According to GFN1-xTB (tight binding), WMoSe4 in Pmmn (-0.5% biaxial strain in the (010) plane) has a calculated E<sub>g</sub> of 1.25 eV. Measurements on Mo0.5W0.5Se2 (monolayer, P63/mmc) find an optical gap of 1.57 eV (monolayer, 300 K, photoluminescence).
According to DFT-PBE, In<sub>2</sub>GaAlSb<sub>4</sub> in Fmm2 (+1.5% biaxial strain in the (001) plane, other dimensions held) has a strain energy of 4.013 meV/atom and a mean in-plane stress σ<sub>∥</sub> (positive = tensile) of 1.296 GPa.
According to revTPSS, SrSc2PbO6 in P4/mmm (at 2 GPa) has a density of states within about 0.2 eV of the Fermi energy of 0.948 states/eV per atom.
According to HSE06@PBE, MgIn<sub>2</sub>HfO<sub>6</sub> in P-3m1 has a calculated direct gap E<sub>g</sub>,dir of 2.981 eV.
According to DFT-PBEsol, ScGaO<sub>3</sub> in P6<sub>3</sub>/mmc has a cell length a of 3.284 Å, a c of 11.70 Å, a density of 4.945 g/cm3 and a ⟨d<sub>NN</sub>⟩ of 1.965 Å.
At the PET-OMAD-S (machine-learned potential) level, W5MoN6 in Imm2 (+1.5% biaxial strain in the (001) plane) shows a strain energy of 7.835 meV/atom and a mean in-plane stress σ<sub>∥</sub> (positive = tensile) of 8.711 GPa.
According to EAM (force field), FeCo<sub>2</sub>Ni in R-3m (remark: without LO-TO splitting) has an ω<sub>max</sub>(Γ) of 308 1/cm.
At the rVV10+U level, MgCd<sub>2</sub>Zn<sub>2</sub>S<sub>5</sub> in R3m (at 6 GPa) shows a calculated E<sub>g</sub> of 1.66 eV.
According to DFT-PBE, TiMoN<sub>2</sub> in P6<sub>3</sub>/mmc has a bulk elastic modulus of 306 GPa.
At the PBE+D3(BJ) level, SbNbBi<sub>2</sub>F<sub>2</sub> in P-6m2 shows a density of states within about 0.2 eV of the Fermi energy of 0.433 states/eV per atom.
At the HSE06@PBE level, Li<sub>2</sub>HOCl in Pnma shows a calculated E<sub>g</sub> of 6.97 eV.
According to DFT-PBE, IrSnO<sub>4</sub> in Cmmm has a maximum first-shell bond length around iridium of 2.021 Å.
At the HSE06@PBE level, α-cristobalite-like CO<sub>2</sub> in P4<sub>1</sub>2<sub>1</sub>2 (-2.4% biaxial strain in the (001) plane) shows a calculated direct gap E<sub>g</sub>,dir of 9.238 eV.
According to HSE06@PBE, BaMgC<sub>2</sub>O<sub>6</sub> in R-3m (+2.25% biaxial strain in the (10-10) plane, other dimensions held) has a calculated E<sub>g</sub> of 6.16 eV.
According to WC, FePtNi<sub>2</sub> in R-3m has a net magnetic moment μ of 1.05 μB/atom.
According to optB88-vdW, rutile-type SiO<sub>2</sub> has a volume of 7.9 Å³ per atom. When it is measured, the volume is 7.75 Å³/atom (diffraction).
At the DFT (r2SCAN) level, PtZn<sub>2</sub> in Fm-3m shows a density of states within about 0.2 eV of the Fermi energy of 0.276 states/eV per atom and an average v<sub>F</sub> of 10.97 10⁵ m/s.
At the DFT-PBEsol level, Zn2SiO4 in I-42d (-1% biaxial strain in the (001) plane) shows a strain energy of 0.724 meV/atom and a mean in-plane stress σ<sub>∥</sub> (positive = tensile) of -1.091 GPa.
According to DFT-PBEsol, Ni<sub>6</sub>In<sub>2</sub>BiSb in Pmm2 (-0.5% biaxial strain in the (100) plane) has a volume of 15.5 Å³ per atom.
At the DFT-PBE level, La<sub>2</sub>Ga<sub>2</sub>P<sub>2</sub>SbAs in Pmm2 shows a calculated E<sub>g</sub> of 0.00 eV.
At the PBE+D3(BJ) level, ordered PtS<sub>0.75</sub>Se<sub>1.25</sub> in P3m1 (-2.4% biaxial strain in the (0001) plane) shows a cell length a of 3.611 Å, a c of 19.72 Å, a density of 9.478 g/cm3, a ⟨d<sub>NN</sub>⟩ of 2.451 Å, a d<sub>min</sub>(S–first shell) of 2.412 Å and a maximum first-shell bond length around sulfur of 2.413 Å.
At the DFT (r2SCAN) level, C15 TiCo<sub>2</sub> in Fd-3m (remark: doubtful) shows a net magnetic moment μ of 0.67 μB/atom.
At the DFT (LDA) level, AgInSn2 in P-6m2 (remark: doubtful) shows a density of states within about 0.2 eV of the Fermi energy of 0.418 states/eV per atom.
According to HSEsol, beta-Sn3N4 in P63/m (-1% biaxial strain in the (0001) plane) has a calculated E<sub>g</sub> of 1.40 eV. Experiment gives unstrained Sn3N4 (γ, spinel, Fd-3m) a band gap of 1.55 eV.